Computed values

| Formula | Symmetry | System | experiment | Method | Remark | Volume [Å3/atom] |
|---|---|---|---|---|---|---|
| BeCdPb2As4 | I-4 | - | - | PBEsol | - | 26 |
| triclinic C9H5N | P-1, #2 | - | volume = 11.57 Å³/atom (173 K, diffraction) | PET-OMAD-S+D3(BJ) (machine-learned potential) | - | 10 |
| rhombohedral ordered Ca0.5Ba0.5InCl3 | R3, #146 | - | - | PET-OMAD-S (machine-learned potential) | - | 33 |
| cubic Sb | Pm-3m, #221 | - | volume = 31.55 Å³/atom (diffraction) | r²SCAN | - | 30 |
| trigonal Hf2TaS2Se4 | P3m1, #156 | +0.8% uniaxial strain along [0001] | - | r2SCAN+rVV10 | - | 23 |
| orthorhombic ordered Cd0.2Hg0.6Mg0.2Se | Imm2, #44 | - | - | r²SCAN | - | 29 |
| tetragonal UFe2Si2 | I4/mmm, #139 | - | - | optB88-vdW | doubtful: the cell isn't fully relaxed | 14 |
| Ni3Sb | P63/mmc | at 5 GPa | Ni3Sb (Pmmn) at ambient pressure: volume = 13.02 Å³/atom (diffraction) | PBEsol | - | 12 |